Computed values

## rhombohedral Be3B14 [R3m, No. 160]
r2SCANh results
volume: 7.1 Å3/atom

## cubic PbAcNi2O6 [Fm-3m, No. 225]
r2SCAN meta-GGA results
magnetic moment: 0.19 μB per atom

## Rb3K7S5 [C2]
r2SCAN meta-GGA results
volume: 35.4 Å3/atom

## tetragonal LaMnZnGe2 [I-4m2, No. 119]
r2SCAN meta-GGA results
density: 6.83 g/cm3
cohesive energy (E_coh): 3.88 eV/atom
density of states at the Fermi level: 0.273 per eV per atom

## BeMnAl2O6 [Pmn21]
r2SCAN+U results
volume: 8.6 Å3/atom

## Bi2TeO6 [Cmce]
r2SCAN meta-GGA results
density: 8.82 g/cm3
energy above the convex hull of competing phases: 8 meV atom⁻¹
cohesive energy (E_coh): 3.91 eV/atom

## orthorhombic InS
r2SCAN+rVV10 results
G: 22 GPa
elastic modulus (E): 54 GPa

## Cs2TlAlH6 [Fm-3m]
HSE06 hybrid DFT results
computed direct band gap: 2.65 eV

## hexagonal YAu2Ga3 [P6/mmm, No. 191]
r2SCAN meta-GGA results
computed band gap: 0.00 eV

## tetragonal La2Bi2Ti3O12 [I4/mmm, No. 139]
r2SCAN meta-GGA results
heat of formation: -2.99 eV/atom

## Rb2SnSi2O7 [R-3m]
DFT (PBE) results
volume: 14.9 Å3/atom

## cubic CsRb2P [Fm-3m, No. 225]
the Wannier-Mott model (on r2SCAN's masses and permittivity) results
Eb (Wannier-Mott): 0.056 eV
exciton Bohr radius (Wannier-Mott model): 20.9 Å

## orthorhombic Mg(OH)2 [Pmn21, No. 31]
vdW-DF-cx results
volume: 8.7 Å3/atom
experiment: Mg(OH)2 (P-3m1): volume = 8.15 Å³/atom (diffraction)

## Tb2Ni2Al [Immm]
r2SCAN meta-GGA results
bulk modulus: 97 GPa

## tetragonal Ni4FeO5 [I4/m, No. 87]
r2SCAN+U results
highest magnetic moment on any atom: 3.41 μ_B
magnetic polarization J: 0.00 T
energy by which FM order is favored over the best competing order: -103 meV per magnetic atom

## Ca2CrN3 [P-1]
r2SCAN meta-GGA results
magnetic moment: 0.00 μB per atom

## monoclinic WSbO5F [Cc, No. 9]
r2SCAN meta-GGA results
volume: 17.1 Å3/atom

## monoclinic InTeI [P21/c, No. 14]
rev-vdW-DF2 results
computed band gap: 1.43 eV

## tetragonal SrCa2FeTe4Cl [I4/mcm, No. 140]
DFT (PBE) results
highest magnetic moment on any atom: 3.30 μ_B
magnetic polarization J: 0.00 T
energy by which FM order is favored over the best competing order: -91 meV per magnetic atom

## LiLu5Se8 [P-1]
r2SCAN+rVV10 results
volume: 25.2 Å3/atom

## tetragonal NaCuMnS2 [P4/nmm, No. 129]
r2SCAN meta-GGA results
volume: 20.1 Å3/atom

## rhombohedral TlInS2 [R-3m, No. 166]
r2SCAN meta-GGA results
density: 6.56 g/cm3
energy above the convex hull of competing phases: -32 meV atom⁻¹
cohesive energy (E_coh): 3.30 eV/atom

## cubic ScTiBe4 [F-43m, No. 216]
DFT (PBE) results
magnetic moment: 0.25 μB per atom

## trigonal SbTeBr [P3m1, No. 156]
r2SCAN+rVV10 results
magnetic moment: 0.00 μB per atom

## hexagonal YPt2Ga3 [P6/mmm, No. 191]
r2SCAN meta-GGA results
magnetic moment: 0.00 μB per atom

## tetragonal Fe3Pt [P4/mbm, No. 127], transition: Curie
PBE linear response results
Weiss constant θ from linear-response Jij: 867 K
magnon band width W_mag (linear-response method): 307 meV

## 2H-BaMnO3 [P63/mmc]
DFT (PBE) results
heat of formation: -2.31 eV/atom

## cubic ScMnFeGe [F-43m, No. 216]
r2SCAN meta-GGA results
magnetic moment: 1.06 μB per atom

## monoclinic NaMoOF2 [C2/c, No. 15]
r2SCAN meta-GGA results
volume: 12.5 Å3/atom

## tetragonal Mn2Co3NiSi2 [P4/nmm, No. 129]
r2SCAN meta-GGA results
volume: 11.1 Å3/atom

## Ti4O5 [I4/m], compare: mixture
DFT (PBEsol) results
GGA-PBEsol atomic volume: 9.81 Å3/atom
PBEsol formation energy: -2.842 eV/atom

## Ir2Pt7B [R3m]
r2SCAN meta-GGA results
density: 20.51 g/cm3
cohesive energy (E_coh): 6.08 eV/atom
density of states at the Fermi level: 1.445 per eV per atom